DFT results

When V_O^0 in a sheet of Bi2 O1 S2 (pure-element reservoirs, 20-atom supercell) is calculated with r2SCAN meta-GGA, the formation energy E_f is 3.71 eV. We ran AM05 on C2 Ge3 Si3 Sn2 in P3m1 and found that its average DOS within approximately ±0.4 eV of the Fermi level is 0.198 states/eV per atom. We ran AM05 on the (100) surface of YRu2P2 in I4/mmm (10.0 Å film) and found that its average DOS within approximately ±0.2 eV of the Fermi level is 0.483 states/eV per atom. We ran GGA-PBE on V_Ni^0 (next to 4 As and 8 Ni) in As1 In1 Ni6 in P4/mmm (simulation box of 32 atoms) and found that its average DOS within approximately ±0.4 eV of the Fermi level is 0.772 states/eV per atom. We ran r2SCAN meta-GGA on the (110) surface of RuFe2Ni in P4/mmm (4.2 Å film) and found that its total magnetic moment per atom is 2.14 μB/atom. When La_Y in Cu1 Y1 in Pm-3m (12.5% La substitution) is calculated with GGA-PBE, the average DOS within approximately ±0.4 eV of the Fermi level is 0.749 states/eV per atom. We ran WC on Ga1 Pd3 in Pm-3m (remark: doubtful) and found that its average DOS within approximately ±0.4 eV of the Fermi level is 0.750 states/eV per atom. We ran SCAN on B4 Co1 Cr2 Fe1 Mo2 in P2/m (remark: doubtful: it includes the strain energy of another functional's geometry) and found that its formation energy from the elements is -0.37 eV per atom. When Sb substituting for Ca in orthorhombic CaCl2 in Pnnm (25% Sb) is calculated with PW91, the total spin moment m_s of the cell is 1 μB and the max. atomic spin moment m_s is 0.364 μB. When F6 K2 Ti1 in P-3m1 is calculated with GGA-PBEsol, the calculated E_gap is 5.01 eV. We ran GGA-PBEsol on the N1 Sr2(11-20) surface in R-3m (3.8 Å slab) (remark: doubtful) and found that its average DOS within approximately ±0.2 eV of the Fermi level is 0.373 states/eV per atom. When As1 Ga2 In1 P2 in Imm2 is calculated with GGA-PBE, the lowest Γ-point phonon frequency excluding acoustic modes (imaginary reported as negative) is 65.78 cm-1. When ZnAl2S4 in Fd-3m is calculated with PET-OMat-S (machine-learned potential), the cell volume per atom is 18.3 Å³ per atom. When it is measured, the volume is 17.88 Å³/atom (diffraction). When MoO3-II in P21/m is calculated with DFT-LDA, the calculated direct band gap is 2.596 eV. Experimentally, MoO3 (orthorhombic alpha-MoO3, Pnma) has a smallest direct gap of 3.2 eV (nanostructure, diffuse reflectance spectroscopy). We ran GGA-PBEsol on ordered Mg0.5Zn0.5S in Cm and found that its ε(0) is 7.8. When the 2H-SiC(10-10) surface in P6_3mc (5.3 Å slab, dangling bonds saturated with H) is calculated with r2SCAN meta-GGA, the slab thickness between the outermost non-H nuclei is 3.503 Å and the minimum pair distance r_min (H atoms omitted) is 1.869 Å. When V_F^0 in F1 Li1 (simulation box of 54 atoms) is calculated with GGA-PBEsol, the total spin moment m_s of the cell is 1 μB and the max. atomic spin moment m_s is 0.135 μB. When the Cu1 Sn4(110) surface in Ccce (8.3 Å slab) is calculated with WC (remark: doubtful), the average DOS within approximately ±0.2 eV of the Fermi level is 0.418 states/eV per atom. We ran MACE-MPA-0 (machine-learned potential) on zinc-blende HgSe in F-43m and found that its cell volume per atom is 31.1 Å³ per atom. Experiment gives it a volume of 28.07 Å³/atom (diffraction). We ran r2SCAN meta-GGA on GeSn3O8 in Immm and found that its lattice parameter a is 6.254 Å, its b-axis length is 6.617 Å and its cell parameter along the c axis is 6.634 Å. When Bi2 Ca4 S1 in Fmmm is calculated with GGA-PBEsol, the electron band mass is 0.07 m₀. We ran GGA-PBEsol on cubic SnO2 in Pa-3 and found that its G_VRH is 105.4 GPa, its VRH-averaged elastic modulus E is 271.1 GPa, its C11 is 343.9 GPa, its C12 is 145.6 GPa, its C44 is 109.7 GPa and its Poisson's ratio (Hill) is 0.287. As measured, SnO2 (P42/mnm) has a shear modulus of 101.7 GPa, a Young's modulus of 263 GPa (298 K) and a Poisson's ratio of 0.291 (polycrystal, 293 K). When zinc-blende GeC in F-43m is calculated with GGA-PBE, the polycrystalline longitudinal sound velocity is 7.989 km/s, the transverse elastic wave velocity in the polycrystal is 5.059 km/s and the elastic Debye temperature θ_D is 719.5 K. We ran GGA-PBE on In8 S6 Se1 Te1 in Cm and found that its formation energy from the elements is -0.47 eV per atom. We ran GGA-PBEsol on the Ni(001) surface (3.5 Å slab) and found that its surface energy γ is 2.58 J/m². Measurements on Ni (Fm-3m) find a mean surface energy of 2.28 J/m². When TiV2WO10 in Pmn21 is calculated with r2SCAN meta-GGA, the formation energy from the elements is -2.49 eV per atom. We ran PET-MAD-S 1.6+D3(BJ) (machine-learned potential) on a sheet of W2MoS6 in Cm (1 layer) and found that its energy of cleavage is 0.50 J/m². When Al4 As5 Ga4 N2 P1 in Cm is calculated with DFT-LDA, the electron band mass is 0.08 m₀. When a two-dimensional crystal of Cl6 Mn1 Sn1 in R3 (layer count 1) is calculated with GGA-PBE, the valence band maximum below the vacuum level is 6.09 eV. When the (110) surface of FeNi2 in Pmmm (6.0 Å film) is calculated with GGA-PBEsol, the surface energy γ is 2.35 J/m². When the chalcopyrite CuGaTe2(110) surface in I-42d (6.4 Å slab) is calculated with r2SCAN meta-GGA, the mean nearest-neighbor separation is 2.546 Å, the slab thickness between the outermost nuclei is 4.861 Å and the minimum interatomic distance is 2.515 Å. When P_As^0 in ordered NbAs0.5P0.5 in Imm2 (biaxially strained by +2% in the (001) plane (tetragonal {001}), cell of 36 atoms) is calculated with GGA-PBE, the average outward relaxation of the first-neighbor shell around the defect is -0.047 Å and the maximum change in position of a host atom is 0.049 Å.